Computed values

* Zn3Cd2In2S8 (space group #22), -3.6% biaxial strain parallel to (001): r2SCAN+SOC average volume per atom 22.4 Å³ per atom
* Sn3S4Se2 (space group #12): rVV10 average volume per atom 24.9 Å³ per atom
* Zr2AuAg (space group #47): OFR2 average volume per atom 19.1 Å³ per atom
* gurimite (Ba3V2O8): PET-MAD-S 1.6 (machine-learned potential) average volume per atom 15.8 Å³ per atom [measured: volume 15.79 Å³/atom (diffraction)]
* antifluorite Mg2Ge (space group Fm-3m): HSE06 average volume per atom 21.7 Å³ per atom
* HfGeTe (space group P4/nmm): MACE-MPA-0 (machine-learned potential) average volume per atom 21.1 Å³ per atom [measured: volume 21.22 Å³/atom (diffraction)]
* CaTiO3 (space group #74): r²SCAN average volume per atom 11.2 Å³ per atom [measured: CaTiO3 (Pnma): volume 11.18 Å³/atom (diffraction)]
* Hg4CdSe2Te3 (space group #44): PET-OMat-S (machine-learned potential) average volume per atom 34.3 Å³ per atom
* Hg3ZnS2Te2 (space group #38): HSE06 average volume per atom 28.7 Å³ per atom
* SnO2 (space group #61), +1.5% biaxial strain parallel to (001): CAM-B3LYP average volume per atom 11.5 Å³ per atom [measured: unstrained SnO2 (P42/mnm): volume 11.91 Å³/atom (diffraction)]
* Be4CdTe5 (space group #119), ε_[001] = -0.8%, uniaxial: PBEsol average volume per atom 24.1 Å³ per atom
* Sn3CSi (space group #160): r²SCAN average volume per atom 23.6 Å³ per atom
* WSCl4 (space group #2): r2SCAN+D3(BJ)-ATM average volume per atom 26.3 Å³ per atom [measured: volume 26.27 Å³/atom (diffraction)]
* B4 ZnO, ε_[11-20] = +1%, uniaxial: r²SCAN average volume per atom 11.8 Å³ per atom [measured: unstrained ZnO (P63mc): volume 11.90 Å³/atom (293 K, diffraction)]
* PdSnIn2 (space group #65): r2SCAN-L average volume per atom 25.6 Å³ per atom
* LaLu4AgS8 (space group #160): PBEsol average volume per atom 24.5 Å³ per atom
* Nb4Mo3Pt (space group Pmmm), +4.5% biaxial strain in the (001) plane: r²SCAN average volume per atom 17.4 Å³ per atom
* CdGa2SnAs4 (space group #121): rev-vdW-DF2 average volume per atom 26.6 Å³ per atom
* Mg3Ni5PdSb3 (space group #44): GAM average volume per atom 15.0 Å³ per atom
* ZnMoO4 (space group #13), -4.5% biaxial strain parallel to (100): r²SCAN average volume per atom 10.4 Å³ per atom [measured: unstrained ZnMoO4 (P-1): volume 14.27 Å³/atom (diffraction)]
* BaSrPd2Ga2 (space group #164): HSE06 average volume per atom 26.3 Å³ per atom
* Bi2O2S (space group #69): LDA average volume per atom 17.0 Å³ per atom
* PdTeO4 (space group #15): PET-OMAD-S (machine-learned potential) average volume per atom 16.5 Å³ per atom
* TaIr (space group #123): MS2 average volume per atom 15.5 Å³ per atom [measured: TaIr (Pmma): volume 15.47 Å³/atom (diffraction)]
* CaMg5P4 (space group #164): vdW-DF3-opt2 average volume per atom 20.4 Å³ per atom
* SrAg2Te2 (space group #164): vdW-DF3-opt2 average volume per atom 28.9 Å³ per atom
* Te2Se (space group #160), -2% biaxial strain parallel to (0001): rev-vdW-DF2 average volume per atom 30.1 Å³ per atom
* MgY2SiN4 (space group #121): r²SCAN average volume per atom 14.3 Å³ per atom
* LiSnP (space group #186): r²SCAN average volume per atom 20.8 Å³ per atom
* BaAu3Si (space group #107): SevenNet-l3i5 (machine-learned potential) average volume per atom 23.4 Å³ per atom
* Ca2AuO2Br (space group #166): r²SCAN average volume per atom 19.8 Å³ per atom
* Sc2S (space group P-3m1): AM05 average volume per atom 20.1 Å³ per atom